compound; space group; case; theory; remark; calculated widest DOS gap near the Fermi level EF [eV]; calculated energy separation between the highest filled and lowest empty states [eV]; measured
HgAl2S4; Fd-3m; cobalt dopant on an aluminum site (Co_{Al}), 25% Co; PW91; -; 0.674; 0.674; -
TlBiSe2; R-3m; under +1.2% of biaxial strain in the (0001) plane (on the ordered crystal's own axes); HSE06; -; 0.379; 0.379; -
cubic GaAs; -; -; HSE06@PBE; -; 0.846; 0.846; band gap = 1.42 eV (zincblende, 300 K, spectroscopic ellipsometry)
Zr3GeO8; Cmmm; neutral zirconium vacancy defect (Vac_{Zr}) (site 1 of 2), 24-atom cell; r2SCAN; -; 2.638; 0.828; -
Cr2F5; C2/c; manganese dopant on a chromium site (Mn_{Cr}) (6-fold site), 1 in 8; r2SCAN; -; 0.498; 0.498; -
MnZn5Se6; Pmm2; tellurium dopant on a selenium site (Te_{Se}) (site 4 of 4), 1 in 12; PBE; -; 0.274; 0.274; -
In2GaAlO6; R3; neutral lithium interstitial defect (Li_{i}), 40-atom cell; SCAN; -; 2.449; 0.000; -
In2Ga2Se3Te; P3m1; Mn substituting for In (site 1 of 2), 1 in 8; rSCAN; -; 0.347; 0.000; -
ScAlN2; C2/m; Cd substituting for Al, under +1% of biaxial strain in the (11-20) plane ({110} on the underlying cubic axes), 25% Cd; optB86b-vdW; -; 0.915; 0.000; -
Ga4Al2P3As3; P3m1; neutral phosphorus on the aluminum site (P_{Al}) (next to 4 P), 36-atom cell; HSE06; -; 0.519; 0.519; -
Na2Be2O3; P21/c; -; r²SCAN+rVV10; -; 5.095; 5.095; -
ZnSnSi2O7; C2; -; HSE06+D3(BJ); -; 4.991; 4.991; -
ScIn2AlO6; R3; Zn substituting for In (site 2 of 2), 25% Zn; PBE; -; 2.829; 0.000; -
Pb2SnTiO6; Pm; neutral Sn-on-Pb antisite, 30-atom cell; HSEsol; -; 2.738; 2.738; -
WMoSTe3; P3m1; neutral tellurium vacancy defect (Vac_{Te}) (site 2 of 3), 24-atom cell; HSE06; -; 0.613; 0.613; -
MnO; R-3m; neutral Li interstitial, 28-atom cell; LAK; doubtful: the moment doesn't fit the electron count, so bands are partly filled on this k-mesh; 1.673; 0.000; undoped MnO (Fm-3m): band gap = 3.7 eV
Mo2S3Se; P3m1; neutral S vacancy (site 2 of 3), 24-atom cell; HSE06; -; 0.525; 0.525; Mo2S3Se (alloy, P63/mmc): optical gap = 1.79 eV (1 layer, photoluminescence)
AlN; F-43m; As substituting for N, 1 in 16; GLLB-SC; -; 3.309; 3.309; undoped AlN (zincblende, F-43m): band gap = 5.4 eV (298 K)
Ruddlesden-Popper Sr2TiO4; I4/mmm; bismuth dopant on a titanium site (Bi_{Ti}), 1 in 5; PBEsol; -; 1.539; 0.262; undoped Sr2TiO4 (I4/mmm): band gap = 3.5 eV (powder, UV-Vis against BaSO4)
rutile SnO2; P42/mnm; under +3% of biaxial strain in the (001) plane; PBEsol; -; 0.814; 0.814; unstrained SnO2 (P42/mnm): band gap = 3.6 eV (bulk)
BaCaGa4O8; Imm2; -; PBEsol; -; 3.114; 3.114; -
HfZrO4; P-4m2; neutral Hf-on-Zr antisite, 24-atom cell; HSE06@PBE; -; 6.364; 6.364; -
Sb2S3; R-3m; neutral sulfur vacancy defect (Vac_{S}) (6-fold site), 35-atom cell; PBE+D3(BJ); -; 0.442; 0.000; undoped Sb2S3 (stibnite, Pnma): band gap = 1.72 eV
MgZnO2; P3m1; Al substituting for Zn, 16.7% Al; PBEsol; -; 1.412; 0.000; Mg0.5Zn0.5O (alloy): band gap = 4.5 eV (film)